First-principles data

Within HSEsol, Sr2SiSe4 in P21/m is found to have a calculated least direct gap of 3.15 eV, a density of 4.55 g/cm³ and an energy above competing phases of -26 meV/atom.
LuOBr in P4/nmm was studied in optB86b-vdW, where its calculated band gap of a free layer equals 4.35 eV.
silver zirconium fluoride (AgZrF6) in No. 2 was studied in r2SCAN, where its energy to give off F2 equals 2.90 eV per molecule and its mass that the first step gives off as F2 equals 6.1 %.
YSc2S4 in Cmcm was studied in r2SCAN+rVV10, where its mean voltage with Li down to 0.05 V equals 0.35 V, its capacity for Li down to 0.05 V equals 524 mAh/g and its change of volume with Li down to 0.05 V equals 62 %.
In the lab, Mn2FeMoO6 (R3) shows an ordered moment of 4 μB (for Mn, 10 K, powder neutron diffraction). Within r2SCAN+U, Mn2FeMoO6 in P1 is found to have a largest atomic moment of 4.09 μB, a magnetisation of 0.42 T and a lead of parallel spins over the best other order of -64 meV per magnetic atom.
Within r2SCAN, SrRu2Ge2 in I4/mmm is found to have a density of 7.50 g/cm³, an energy above competing phases of -101 meV/atom, a cohesive energy of 4.98 eV/atom and a states at Fermi level of 0.36 per eV per atom.
Within r2SCAN, vanadium gallium antimonide (V6GaSb) in No. 200 (remark: the magnetic order is undecided) is found to have a magnetic moment of 0.2 μB per atom.
Experimentally, U4Re7Si6 (Im-3m) has a volume of 16.36 Å³/atom (diffraction). uranium rhenium silicide (U4Re7Si6) in No. 229 was studied in PBE, where its volume equals 16 Å³ per atom.
lithium magnesium fluoride (LiMgF3) in No. 167 was studied in r2SCAN0, where its magnetic moment equals 0.0 μB per atom.
potassium hafnium sulfide (K2HfS3) in No. 36 was studied in HSE06, where its calculated least direct gap equals 2.92 eV.
iron chromium fluoride (Fe2CrF7) in No. 12 was studied in r2SCAN+U, where its density equals 3.98 g/cm³.
In experiments on Hg3Se2Br2 (monoclinic, C2/m), the density is 7.577 g/cm³ (X-ray density). Within r2SCAN+D4, Hg3Se2Br2 in No. 199 is found to have a density of 7.37 g/cm³ and an energy above competing phases of -50 meV/atom.
Within r2SCAN, NbIBr3 in No. 12 is found to have a volume of 33 Å³ per atom.
La5Sb3As in No. 193 was studied in r2SCAN, where its density equals 6.66 g/cm³, its cohesive energy equals 4.77 eV/atom and its states at Fermi level equals 0.595 per eV per atom.
Within r2SCAN, YZr2SbO4 in No. 123 is found to have a volume of 15 Å³ per atom.
Li3LuBi2 intermetallic in No. 122 was studied in HSE06, where its calculated least direct gap equals 1.77 eV.
Within HSE06, potassium lead oxide (K4PbO4) in No. 121 is found to have a calculated least direct gap of 3.17 eV.
Experiment gives LiCuO (I4/mmm) a volume of 11.50 Å³/atom (diffraction). lithium copper oxide (LiCuO) in No. 139 was studied in r2SCAN, where its volume equals 11 Å³ per atom.
Within r2SCAN+rVV10, potassium telluride (K2Te7) in No. 2 (nonmagnetic calculation) is found to have a calculated band gap of 0.7 eV.
Within r2SCAN, copper beryllium telluride (Cu2Be7Te8) in No. 44 is found to have a volume of 22 Å³ per atom.
Within PBE, europium rhenium ruthenium boride (EuRe2Ru2B4) in No. 81 is found to have a formation energy of -0.3 eV per atom.
Within r2SCAN, lithium palladium platinum arsenide (LiPdPtAs) in No. 129 is found to have a density of 11.10 g/cm³, an energy above competing phases of 132 meV/atom, a cohesive energy of 4.00 eV/atom and a states at Fermi level of 0.37 per eV per atom.
Within r2SCAN+rVV10, cesium sodium praseodymium iodide (Cs2NaPrI6) in No. 225 (remark: 4f moments left out) is found to have a magnetic moment of 0.0 μB per atom.
uranium molybdenum silicide (U2Mo3Si4) in No. 14 was studied in PBEsol, quasi-harmonic to first order, where its mean linear thermal expansion at 300 K by PBEsol equals 5.6 10⁻⁶/K, its mean linear thermal expansion from 300 to 1000 K by PBEsol equals 6.3 10⁻⁶/K and its mean Grüneisen parameter at 300 K by PBEsol equals 1.24.